Computed values

* CdHgZn2S4(11-20) (space group P3m1), t_film = 6.0 Å: PBE ionization potential 6.08 eV
* Au2In3Sn(10-11) (space group R-3m), t_film = 4.0 Å: r2SCAN (remark: doubtful: it includes the strain energy of another functional's geometry) surface energy 0.67 J/m²
* stishovite (silica), (100) slab, t_film = 6.3 Å: HSEsol electron affinity 3.59 eV [measured: SiO2 (amorphous): electron affinity = 0.9 eV (300 K, approximate)]
* RbO (space group Immm), (100) surface, 8.3 Å film: r2SCAN surface energy 0.45 J/m²
* ZrSSe (space group P3m1): rev-vdW-DF2 energy of formation -1.56 eV per atom
* ordered Ge0.5Si0.5O2(110) (space group C2221), t_film = 15.0 Å: r2SCAN ionization potential 8.61 eV
* strontium carbide-I, La_Sr center, 1 out of 8: WC (remark: doubtful) net spin moment of the cell 0.494 μB, largest spin moment on one atom 0.068 μB
* Cs2Na2PBr (space group P4mm), Pb_Na center, Pb doping level: 12.5%: PBE net spin moment of the cell 1 μB, largest spin moment on one atom 0.104 μB
* HfTiO4 (space group P2/c): PBEsol energy of formation -3.37 eV per atom [measured: HfTiO4 (orthorhombic alpha-PbO2 type, disordered, Pbcn): formation enthalpy = -2034 kJ/mol (powder, 298 K, oxide-melt solution calorimetry with tabulated oxide enthalpies)]
* CuSn4 (space group Ccce): PBE volume 24.6 Å³ per atom
* SrAg2Hg (space group Cmcm), (001) surface, 3.8 Å film: RPBE (remark: doubtful: it includes the strain energy of another functional's geometry) surface energy 0.70 J/m²
* galena (lead sulfide) (space group Fm-3m), (001) slab, t_film = 12.0 Å: PBE mean distance to the nearest neighbour 2.736 Å, distance between the film's outermost nuclei 8.960 Å, shortest distance between two atoms 2.730 Å
* ordered Sn0.5Ge0.5 (space group R-3m): PET-OMat-S (machine-learned potential) volume 30.0 Å³ per atom
* diamond cubic silicon: PBE volume 20.4 Å³ per atom [measured: volume = 20.02 Å³/atom (diffraction)]
* 2H-molybdenum ditelluride, In_Mo center, In doping level: 12.5%: rev-vdW-DF2 (remark: doubtful) net spin moment of the cell 0.128 μB, largest spin moment on one atom 0.070 μB
* CdMgBr2I2 (space group Pmm2): HSE06@PBE calculated widest gap near the Fermi level 3.177 eV, calculated gap between filled and empty levels 3.177 eV
* TiAuCu2 (space group P4/mmm): BLYP (remark: doubtful: it includes the strain energy of another functional's geometry) energy of formation -0.04 eV per atom
* Y3NbO7 (space group Cmcm): SevenNet-0 (machine-learned potential) volume 13.5 Å³ per atom
* Ge5Si3C2 (space group Cm), (010) surface, 5.5 Å film: PBE work function 4.58 eV
* In2GaBAlSb5 (space group C2): r2SCAN (remark: doubtful: the gap is so narrow that the bands may be inverted) mean electron mass 0.03 electron masses
* ordered NbAs0.5P0.5(010) (space group Imm2), t_film = 5.1 Å: MACE-MPA-0 (machine-learned potential) surface energy 2.21 J/m²
* EuMnO2 (space group R-3m): PBE (remark: not the ground state) net moment 2.87 μB per atom
* Mo3ReS5Se3 (space group Pm): rev-vdW-DF2 density of states within about 0.4 eV of the Fermi level 0.262 states/eV per atom
* Nb3CN2(11-20) (space group P-6m2), t_film = 9.0 Å: SevenNet-l3i5 (machine-learned potential) surface energy 2.53 J/m²